DFT results

compound; symmetry; functional; remark; ΔHf [eV atom⁻¹]; measured
orthorhombic PbO; -; WC; doubtful: it includes the strain energy of another functional's geometry; -1.11; formation enthalpy -217.3 kJ/mol (massicot (yellow), 298.15 K)
Ti2BN; Cmcm, no. 63; SevenNet-l3i5 (machine-learned potential); -; -1.38; -
V3Cr4; R3m, no. 160; r²SCAN+rVV10; doubtful: it includes the strain energy of another functional's geometry; 0.07; -
YAgZrS4; Imma, no. 74; SCAN; -; -1.69; -
Cs2NaTiCl6; Fm-3m, no. 225; GGA-PBEsol; -; -1.92; -
Ca2AlSi; Amm2, no. 38; GGA-PBEsol; -; -0.43; -
Ba2ScO4; I4/mmm, no. 139; MACE-MPA-0 (machine-learned potential); -; -2.87; -
Ni2InSnBi2; P4_2/mcm, no. 132; r²SCAN+rVV10; -; 0.00; -
Hf2Mn3Ge4; Fmmm, no. 69; r2SCAN meta-GGA; doubtful: it includes the strain energy of another functional's geometry; -0.35; -
Zr2PbO2; I4/mmm, no. 139; optB86b-vdW; doubtful: it includes the strain energy of another functional's geometry; -2.23; -
WMo4S10; Cm, no. 8; HSE06+D3(BJ); doubtful: it includes the strain energy of another functional's geometry; -1.05; -
CuAu-ordered CuInS2; P-4m2; r²SCAN+SOC; -; -0.66; CuInS2 (I-42d): formation enthalpy -222 kJ/mol (give or take 0.034, from 902 to 1,110 K, by Knudsen-cell mass spectrometry)
Ga3AlP2Sb2; Pmm2, no. 25; PET-OMat-S (machine-learned potential); -; -0.24; -
Hf2CrN3; I4/mmm, no. 139; GGA-PBEsol; -; -1.42; -
BaTiS4; C2/c, no. 15; SCAN+rVV10; doubtful: it includes the strain energy of another functional's geometry; -1.58; -
Mg3Hf2TaN6; C2/m; r2SCAN meta-GGA; -; -1.52; -